rhombohedral Fe3HoB4O12 [R32, rhombohedral] by PBE+U → lattice constant a 9.616 Å, lattice constant c 7.647 Å
orthorhombic Nb3TaN4 [Imm2, orthorhombic] by DFT-PBEsol → density of states within about 0.2 eV of the Fermi level 0.097 states/eV per atom
tetragonal AlInSb2 [P-4m2, tetragonal], biaxially strained by -1.5% in the (001) plane by GW (G0W0@PBE) → calculated band gap 1.10 eV
tetragonal In2PAs [P-4m2, tetragonal] by DFT-PBEsol → elastic constant C44 38.95 GPa, Poisson's ratio (Hill average) 0.293, Vickers hardness (empirical estimate) 4.450 GPa, longitudinal speed of sound in a polycrystal 4.389 km/s, transverse speed of sound in a polycrystal 2.375 km/s, elastic Debye temperature 264.1 K
SiGe [Pmna], -2% biaxial strain in the (001) plane by DFT-r2SCAN → volume 20.8 Å³/atom
hexagonal Fe2SSe [P-6m2, hexagonal], 4 GPa by r2SCAN+SOC → volume 12.9 Å³/atom
tetragonal Ni2Pt5CoFe2 [P4mm, tetragonal] by DFT-PBE → calculated band gap 0.00 eV
tetragonal Sn2SrPbO6 [P4mm, tetragonal] by DFT-PBE → lattice constant a 4.116 Å, lattice constant c 8.291 Å, density 7.427 g/cm³, mean distance to the nearest neighbour 2.180 Å
C (carbon), two-dimensional crystal, -0.5% in-plane uniaxial strain perpendicular to the shortest lattice vector by MACE-MPA-0 (machine-learned potential) → energy relative to the unstrained cell 0.576 meV/atom, uniaxial stress, positive in tension -1.424 N/m
hexagonal Si3P4 [P63/m, hexagonal] by RPBE (remark: doubtful: the gap is so narrow that the bands may be crossed or inverted) → calculated smallest direct gap 0.090 eV
ScGaAl2N4 [P-42m], -1.6% biaxial strain in the (001) plane by PET-MAD-S 1.6 (machine-learned potential) → energy relative to the unstrained cell 4.434 meV/atom, mean in-plane stress, positive in tension -3.915 GPa
HfMoN2 [P-6m2], at 15 GPa by AM05 → density of states within about 0.2 eV of the Fermi level 0.277 states/eV per atom, mean Fermi velocity 2.617 10⁵ m/s
ZrN [P63/mmc], on the lattice of NbN by LAK → density of states within about 0.2 eV of the Fermi level 0.319 states/eV per atom, mean Fermi velocity 5.018 10⁵ m/s
B2 AuMg, biaxially strained by -3% in the (111) plane by EAM (force field) → volume 18.3 Å³/atom; vs experimental value: unstrained AuMg (Pm-3m): volume = 17.48 Å³/atom (diffraction)
orthorhombic AlZrHf2 [Pmm2, orthorhombic], biaxially strained by +1.6% in the (010) plane by DFT-PBEsol → longest distance from Zr to its first shell of neighbours 3.155 Å, strain normal to the (010) plane -1.447 %
orthorhombic tridymite (silica) [C2221, orthorhombic] by DFT-r2SCAN → calculated band gap 6.33 eV; vs experimental value: SiO2 (quartz, P3121): band gap = 9.0 eV (approximate)
chalcopyrite LiInTe2 [I-42d] by DFT-PBEsol → elastic Debye temperature 153.0 K
Föppl-structure lithium peroxide, -0.5% [11-20] uniaxial strain by DFT-PBEsol → volume 8.0 Å³/atom; vs experimental value: unstrained LiO (P63/mmc): volume = 8.47 Å³/atom (diffraction)
tetragonal VInSr2O6 [P4/mmm, tetragonal] by PET-OMAD-S (machine-learned potential) → bulk modulus 149 GPa
stannite HgCu2SiTe4 [I-42m, tetragonal], biaxially strained by -1.2% in the (001) plane by MACE-MPA-0 (machine-learned potential) → lowest optical phonon at the zone centre (negative if imaginary) 38.75 cm⁻¹
w-boron nitride [P63mc, hexagonal], -1% [0001] uniaxial strain by DFT-PBEsol → calculated smallest direct gap 8.189 eV; vs experimental value: BN (hexagonal (layered), P63/mmc): smallest direct gap = 6.42 eV (film, 300 K, photocurrent excitation spectroscopy)
rock-salt titanium carbide, +2% strain along [001], no Poisson relaxation by GFN1-xTB (tight binding) → lowest optical phonon at the zone centre (negative if imaginary) 322.2 cm⁻¹
rhombohedral Sb2Se2Te [R3m, rhombohedral], biaxially strained by +1% in the (0001) plane by PET-MAD-S 1.6+D3(BJ) (machine-learned potential) → energy relative to the unstrained cell 1.280 meV/atom, mean in-plane stress, positive in tension 0.704 GPa
hexagonal TiCo6SiGe5 [P6mm, hexagonal], -0.75% [0001] uniaxial strain by DFT-PBEsol → net magnetic moment 0.00 μB/atom
H3OBr, sheet by WC → electron affinity 0.60 eV
monoclinic GeSiS2Se2 [C2, monoclinic] by PET-OMat-S (machine-learned potential) (remark: doubtful: it relaxed to a cell whose proportions differ from the given one's by over 8%) → formation energy -0.41 eV/atom
hexagonal Pb3C2Ge [P63mc, hexagonal] by DFT-r2SCAN → volume 22.8 Å³/atom
orthorhombic YNbO4 (yttrium niobate) [Cmmm, orthorhombic] by DFT (LDA) → hole mass (harmonic mean over directions) 2.047 m_e
trigonal Ge2As2Te5 [P-3m1, trigonal], biaxially strained by -2% in the (0001) plane by rev-vdW-DF2 → strain normal to the (0001) plane 2.360 %
monoclinic Zn3CdMg2O6 [Cm, monoclinic], biaxially strained by +1% in the (001) plane by DFT-PBEsol → volume 12.5 Å³/atom
ZnGa2Se4 (zinc gallium selenide), two-dimensional crystal by PBE+D3 → calculated band gap 0.48 eV
monoclinic Cd4Se3Te [Cm, monoclinic] by DFT-r2SCAN → hole mass (harmonic mean over directions) 0.228 m_e